First-principles data

Compound & Space group & Functional & θ$_D$ from the mean sound velocity [K] & measured \\
\hline
MnZnS$_2$ & Cm, no. 8 & MACE-MPA-0 (machine-learned potential) & 262.5 & - \\
AgInTe$_2$ & P-4m2, no. 115 & PET-MAD-S 1.6 (machine-learned potential) & 150.4 & AgInTe2 (I-42d): Debye temperature 156 K (calorimetric, low-temperature heat capacity) \\